DFT results

Calculations on orthorhombic thulium cobaltite (121) (spin polarisation off) with r2SCAN+U (remark: 4f levels left out) yield an ionization energy of 6.2 eV. Calculations on AgAl3As2Te2 [P-4m2] with PBEsol, with HSE06's band energies yield an acoustic phonons' share of the electrons' resistance, to the nearest 5% of 15 %, a momentum relaxation time of electrons of 47 fs, an electron mobility from full matrix elements, along the best axis of 280 cm²/(V s), a size of the Seebeck coefficient with 10¹⁸ electrons per cm³, by that model of 420 μV/K, an electrons' density-of-states mass on HSE06's bands of 0.81 mₑ and an electron mobility in the basal plane, where the crystal is tetragonal, trigonal or hexagonal of 280 cm²/(V s). With r²SCAN, we obtain for CdPtSr (210) [No. 62] a work function of 3.1 eV. With r2SCAN+rVV10, we obtain for Sr2Sc2B4O11 [No. 2] a density of 3.69 g/cm³, an energy above competing phases of 10 meV/atom and a cohesive energy of 6.84 eV/atom. Calculations on SnGeO4 [No. 82] with DD-r2SCANH with spin-orbit coupling yield an excess of the least direct gap over the band gap by DD-r2SCANH of 0.15 eV. Calculations on Sn2BeMgP4 [No. 82] with r2SCAN+rVV10 yield a bulk modulus of 72 GPa. Calculations on MnMgGe [No. 129] with r²SCAN yield a volume of 18 Å³ per atom. In the lab, it shows a volume of 17.21 Å³/atom (diffraction). Calculations on LuAlO3 [Pnma] with Boltzmann equation in r2SCAN yield a share of the lattice thermal conductivity that is tunnelling between modes at 300 K by the Boltzmann equation in r2SCAN of 4.65 %, a ratio of the best direction's lattice thermal conductivity to the worst's at 300 K by the Boltzmann equation in r2SCAN of 1.11, a lattice thermal conductivity in its worst direction at 300 K by the Boltzmann equation in r2SCAN of 10.33 W/(m K), a mean width of the phonons, as a share of their frequency, at 300 K by the Boltzmann equation in r2SCAN of 1.39 % and a mean lattice thermal conductivity in r2SCAN at 300 K of 11.08 W/(m K). When LuAlO3 (Pnma) is measured, the thermal conductivity is 11 W/(m K) (perovskite, single crystal, 298 K, undoped, approximate average of literature data). Calculations on ZnCd2S3 [No. 44] (temperature: 300, mass of: S, mass: 79.0) with Boltzmann equation in the hybrid HSE06, with S's mass set to 79 yield a share of the lattice thermal conductivity that is tunnelling between modes at 300 K by the Boltzmann equation in HSE06, with one element's mass changed of 1.20 %, a share of the heat-carrying phonons' scattering that is by four-phonon collisions at 300 K by the Boltzmann equation in HSE06, with one element's mass changed of 13.9 %, a free path beyond which half of the heat is carried at 300 K by the Boltzmann equation in HSE06, with one element's mass changed of 144.6 nm, a lattice thermal conductivity along a at 300 K by the Boltzmann equation in HSE06, with one element's mass changed of 8.64 W/(m K), a lattice thermal conductivity along b at 300 K by the Boltzmann equation in HSE06, with one element's mass changed of 7.90 W/(m K) and a lattice thermal conductivity along c at 300 K by the Boltzmann equation in HSE06, with one element's mass changed of 8.32 W/(m K). With r²SCAN, we obtain for bismuth copper oxyselenide (101) [No. 129] a surface energy of 0.5 J/m². With Boltzmann equation in r2SCAN+rVV10, we obtain for InScS3 [No. 36] a mean width of the phonons, as a share of their frequency, in r2SCAN at 300 K of 1.8 %. Calculations on Ce2SeF4 [No. 166] with r2SCAN+D4 yield a density of 6.35 g/cm³ and an energy above competing phases of -12 meV/atom. With r²SCAN, we obtain for Hf2MoPd [Fm-3m] a formation energy of -0.4 eV per atom. With r²SCAN, we obtain for the (001) surface of Ho2Mo2C3 [C2/m] a surface energy of 1.9 J/m². With r²SCAN, we obtain for V2Li6O7 [No. 2] a computed band gap of 0.8 eV. Calculations on SnLaF7 [No. 14] with HSE yield a lattice thermal conductivity along a at 300 K by the Boltzmann equation in HSE06 of 1.67 W/(m K), a lattice thermal conductivity along b at 300 K by the Boltzmann equation in HSE06 of 1.88 W/(m K), a lattice thermal conductivity along c at 300 K by the Boltzmann equation in HSE06 of 1.86 W/(m K), a free path beyond which half of the heat is carried at 300 K by the Boltzmann equation in HSE06 of 21.4 nm, a mean lattice thermal conductivity with one isotope of each element at 300 K by the Boltzmann equation in HSE06 of 1.78 W/(m K) and a share of the heat-carrying phonons' scattering that is by four-phonon collisions at 300 K by the Boltzmann equation in HSE06 of 15.1 %. With phonons at Γ and the response to a field (r2SCAN), we obtain for Mg3Se2S [No. 9] a static permittivity, as AMSET was given it of 6.6 and a polar phonon's effective energy of 46 meV. Calculations on strontium gallate [No. 173] with r2SCANh yield a volume of 14 Å³ per atom. Experiment gives SrGa2O4 (P21/c) a volume of 14.42 Å³/atom (diffraction). Calculations on Cs2HgSiTe4 [I-42m] with r2SCANh yield a computed least direct gap of 2.14 eV, a computed band gap with spin-orbit coupling of 1.57 eV, a density of 5.34 g/cm³ and an energy above competing phases of 19 meV/atom. With r2SCAN, for the best-conducting or the mean polarisation, we obtain for NbW4 [C2/m] (remark: above a zero of ε1 at 2.16 eV that is too damped to count) an energy of the lowest plasmon for the best-conducting or the mean polarisation of 15.44 eV. Calculations on orthorhombic ZnGeN2 [Pna21] with strained cells' levels (r2SCAN, without spin-orbit coupling) yield an electrons' deformation potential of 6.9 eV. Calculations on Ba3AsP2 [P-62m] with r2SCAN+rVV10 yield a volume of 34 Å³ per atom. With derived from AMSET without the carriers' screening of phonons (r2SCAN's bands fitted to HSE06's, with spin-orbit coupling), and from the phonons' Boltzmann equation (r2SCAN+rVV10), we obtain for 2H-indium monoselenide [No. 194] a peak figure of merit with electrons at 600 K for the lattice scaled from 300 K of 0.083. Calculations on Sn2CaO5 [No. 55] with r²SCAN yield a magnetic moment of 0.0 μB per atom.